Compound	Symmetry	System	Functional	Remark	Result	measured
TaRh	R3̄m	-	GGA-PBEsol	-	E_form -0.2 eV per atom	-
Cd₃S₂Se	R3m	-	GGA-PBEsol	-	calculated smallest direct gap 0.690 eV	-
Rb₂CaMgSb₂	Ima2	-	PET-MAD-S 1.6 (machine-learned potential)	-	bulk modulus B 20 GPa	-
MgInBr₃	Pnma	-	GGA-PBEsol	-	E_form -1.3 eV per atom	-
LiVSe₂	P3̄m1	at 4 GPa	PET-OMat-S (machine-learned potential)	-	atomic volume 17 A^3/atom	-
K₃Rb₃H₄Cl₂	C2	-	BLYP+D3	-	atomic volume 30 A^3/atom	-
YSc₂In₂N₅	R3m	+2.25% uniaxial strain along [0001]	r2SCAN+rVV10	-	calculated smallest direct gap 1.958 eV	-
NaRhSe₂	R3̄m	-	LDA	-	atomic volume 20 A^3/atom	-
PtTi₄Al₅	P4/m	+2.4% uniaxial strain along [001]	r2SCAN-L	-	atomic volume 16 A^3/atom	-
Pd₃Co	P6₃/mmc	+1.5% biaxial strain in the (0001) plane, other dimensions held	GGA-PBEsol	-	mean NN distance 2.678 Å; minimum distance from Pd to its nearest neighbors 2.677 Å; largest Pd–ligand distance in the first coordination shell 2.787 Å	-
cubic ZrO₂	Fm3̄m	-	MACE-MPA-0 (machine-learned potential)	-	ΔE relative to Pbcn 45.71 meV atom⁻¹	-
CoTi₃Cu₄	P4mm	-	GGA-PBEsol	-	density of electronic states g(E) within roughly 0.2 eV on either side of the Fermi level 1.033 states/eV per atom	-
IrSnS₄	P2/m	-	HSE06+D3(BJ)	-	atomic volume 18 A^3/atom	-
Ga₂AlNAs₂	P3̄m1	-	HSE12	-	calculated energy band gap 0.0 eV	-
Pt₂Ge₃Se₅	R3̄m	-	r²SCAN	-	lattice parameter a 3.866 Å; lattice parameter c 46.12 Å; ρ 8.368 g/cc; mean NN distance 2.682 Å; minimum distance from Pt to its nearest neighbors 2.620 Å; largest Pt–ligand distance in the first coordination shell 2.629 Å	-
CO2	Pnma	-	r2SCAN+rVV10	-	atomic volume 14 A^3/atom	CO2 (Pa-3): volume = 14.82 Å³/atom (150 K, diffraction)
rock-salt SrO	-	-	HSE	doubtful	stiffness matrix element C12 49.70 GPa; ν_VRH 0.235; longitudinal sound velocity vl (polycrystalline) 5.843 km s⁻¹	C12 = 43.5 GPa (cubic, single crystal, 300 K), Poisson's ratio = 0.21 (cubic, 293 K, polycrystal average from single-crystal data), longitudinal speed of sound = 5.761 km/s (240 K, Hill average of single-crystal elastic constants)
Pd2Si	P63/mmc	-	SCAN	doubtful: it includes the strain energy of another functional's geometry	E_form -0.5 eV per atom	Pd2Si (P-62m): formation enthalpy = -240 kJ/mol (298 K)
Y₃ScIn₄O₁₂	Pm	-	r2SCAN+D3(BJ)	-	atomic volume 13 A^3/atom	-
C₂H₄S₂	Pna2₁	+2.25% shear strain between [010] and [100]	r2SCAN-L	doubtful: the cell may not be fully relaxed	calculated smallest direct gap 2.238 eV	-
SiC2N4	Pn-3m	+1.2% biaxial strain in the (111) plane	evGW@r2SCAN	doubtful: the step to a band edge, which was taken from another method's bands, may not hold here	calculated smallest direct gap 7.125 eV	-
Bi₃ScS₃Te₃	Pm	-	r2SCAN+rVV10	-	atomic volume 29 A^3/atom	-
AgZn5	Cmmm	-	SOGGA	-	bulk modulus B 101 GPa	-
MgPb₂SnTe₄	P2/m	-	r²SCAN	-	calculated energy band gap 0.3 eV	-